Computed values

PBEsol predicts that yuanjiangite (SnAu) (+1% [1-100] uniaxial strain) has a lowest zone-center optical phonon frequency (negative if imaginary) of 52.83 cm^-1. MS0 gives TaRuRhGa (F-43m) a ΔE_f of -0.6 eV per atom. HSE06 gives rhombohedral SnCdMg2S4 (R3m, no. 160) (constrained to the Mg2CdZnS4 lattice) a calculated E_g^dir of 2.124 eV. HSE06 predicts that orthorhombic BiInCdMg (Pmmm, no. 47) has a N(E) within ~0.2 eV of E_F of 0.326 states/eV per atom and an average Fermi velocity of 10.42 10⁵ m/s. PET-MAD-S 1.6 (machine-learned potential) predicts that trigonal Ga2Pd2YBa (P-3m1, no. 164) has a lowest zone-center optical phonon frequency (negative if imaginary) of 55.29 cm^-1. PBEsol gives orthorhombic VCdO3 (Cmcm, no. 63) a lowest zone-center optical phonon frequency (negative if imaginary) of 60.72 cm^-1. rSCAN predicts that orthorhombic Sn3Mo2Si (Fmm2, no. 42) has a N(E) within ~0.2 eV of E_F of 0.383 states/eV per atom. r²SCAN predicts that BeZn4SSe4 (R3m) has a lowest zone-center optical phonon frequency (negative if imaginary) of 41.24 cm^-1, a one-third of the trace of the high-frequency dielectric tensor of 6.021, a directionally averaged long-wavelength refractive index of 2.454 and a signed birefringence (n_ε − n_ω) of 0.009. PET-MAD-S 1.6 (machine-learned potential) predicts that tetragonal BiLi3S4 (I-42m, no. 121) has a single-crystal elastic constant C44 of 20.33 GPa, a ν_VRH of 0.312, an aggregate compressional wave velocity V_P of 3.806 km s⁻¹, a transverse acoustic velocity v_T in polycrystalline form of 1.990 km s⁻¹ and a Debye temperature from elastic wave velocities of 234.8 K. PET-OMat-S+D3(BJ) (machine-learned potential) predicts that orthorhombic BAlAs2 (Pmm2, no. 25) (+3% (001) biaxial strain, out-of-plane dimension fixed) (remark: without LO-TO splitting) has a maximum zone-center phonon frequency (no LO-TO splitting) of 595 cm^-1. r²SCAN+rVV10 predicts that PbCd2SeTe2 (P3m1) has a crystallographic density D_x of 7.608 g cm⁻³, an average nearest-neighbour interatomic distance of 2.978 Å, a lattice parameter along the a axis of 4.289 Å, a lattice parameter c of 10.50 Å and a mean first-shell distance ⟨R⟩ for the Cd site of 2.975 Å. PET-OMat-S (machine-learned potential) predicts that cubic ZrNa2Br6 (Fm-3m, no. 225) has an average volume per atom of 33 Å³ per atom. PET-MAD-S 1.6 (machine-learned potential) gives orthorhombic GaAgSTe (I212121, no. 24) an average volume per atom of 26 Å³ per atom. AM05 predicts that monoclinic Fe2MgO3 (C2/m, no. 12) (under 4.5 GPa) (remark: not the ground state) has a N(E) within ~0.4 eV of E_F of 0.718 states/eV per atom and a maximum site-projected spin moment of 3.342 Bohr magnetons. r²SCAN gives orthorhombic ZnCo2ZrHf (Imm2, no. 44) (+2.25% [010] uniaxial strain) a lowest zone-center optical phonon frequency (negative if imaginary) of 125.0 cm^-1. HSE06 predicts that tetragonal PdNb (P4/nmm, no. 129) has a B_0 of 204 GPa. In experiments on Pd2Si (P-62m), the volume is 13.94 Å³/atom (diffraction). HSE06 gives orthorhombic dipalladium silicide (Immm, no. 71) an average volume per atom of 14 Å³ per atom. PBEsol gives trigonal Rh3Ge2 (P-3m1, no. 164) (remark: without LO-TO splitting) a maximum zone-center phonon frequency (no LO-TO splitting) of 267 cm^-1. Experiment gives unstrained HfSe2 (1T, P-3m1) a smallest direct gap of 2.02 eV (reflectivity). M08-SO gives 1T-hafnium(IV) selenide (biaxially strained by +0.75% in the (0001) plane) a calculated E_g^dir of 4.476 eV. r²SCAN predicts that trigonal Zn4SSe3 (P3m1, no. 156) (remark: without LO-TO splitting) has a maximum zone-center phonon frequency (no LO-TO splitting) of 316 cm^-1. HSE06 gives rhombohedral In2CaP2 (R-3m, no. 166) a calculated band gap of 1.1 eV. LDA predicts that tetragonal TiInPd2 (P4/mmm, no. 123) has a ΔE_f of -0.6 eV per atom. r²SCAN predicts that A15 trichromium silicide (biaxially strained by -3.6% in the (001) plane) has a lowest zone-center optical phonon frequency (negative if imaginary) of 226.4 cm^-1. r²SCAN gives cubic caesium silver bismuth chloride (-2.4% (001) biaxial strain, out-of-plane dimension fixed) an average nearest-neighbour interatomic distance of 2.856 Å, a shortest Cs–neighbor distance in the first coordination shell of 3.732 Å and a maximum distance from Cs to its first-shell neighbors of 3.778 Å. r²SCAN+D3(BJ) gives Al4Te4BrClI2 (P1) a directional harmonic mean hole mass ⟨1/m_h*⟩⁻¹ of 0.665 m₀, a polycrystalline shear modulus in the Voigt-Reuss-Hill approximation of 5.81 GPa, an E_Hill of 14.90 GPa, a frequency of the highest optical mode at Γ in the computed cell of 516.5 cm^-1, an Al2Te2ClI–Al2Te2BrI mixing energy (Cm endmembers as reference) of 0.348 meV per atom and a ν_VRH of 0.282. r²SCAN predicts that tetragonal AlTi2Sb3 (P-4m2, no. 115) has a ΔE_f of -0.4 eV per atom. PBEsol gives monoclinic Nb7Ta2 (C2/m, no. 12) (biaxially strained by -2% in the (100) plane) a N(E) within ~0.2 eV of E_F of 1.433 states/eV per atom, an E(ε) − E(0) of 7.231 meV per atom and an average of the two in-plane principal stresses (tension taken as positive) of -3.152 GPa. PBEsol gives tetragonal ZrCuGe (I4/mmm, no. 139) an average volume per atom of 16 Å³ per atom. MACE-MPA-0 (machine-learned potential) predicts that monoclinic Ag4PdNiY6 (C2/m, no. 12) has a polycrystalline shear modulus in the Voigt-Reuss-Hill approximation of 29.52 GPa, an E_Hill of 77.60 GPa, a frequency of the highest optical mode at Γ in the computed cell of 135.2 cm^-1, an Y3PdAg2–Y3NiAg2 mixing energy (P-3m1 endmembers as reference) of -0.283 meV per atom, a ν_VRH of 0.314 and an aggregate compressional wave velocity V_P of 4.019 km s⁻¹. N12 predicts that orthorhombic Hg2Cd3S4Te (Imm2, no. 44) has a polycrystalline shear modulus in the Voigt-Reuss-Hill approximation of 16.59 GPa, an E_Hill of 45.07 GPa, a ν_VRH of 0.358, an aggregate compressional wave velocity V_P of 3.500 km s⁻¹, a transverse acoustic velocity v_T in polycrystalline form of 1.645 km s⁻¹ and a Debye temperature from elastic wave velocities of 183.9 K. r²SCAN predicts that tetragonal Ga4Ti2Y (I4/mmm, no. 139) has an intrinsic resistivity at 300 K of 40 micro-ohm cm. r²SCAN gives HgBe5S3Se3 (P3m1) an effective mass of electrons of 0.54 m₀.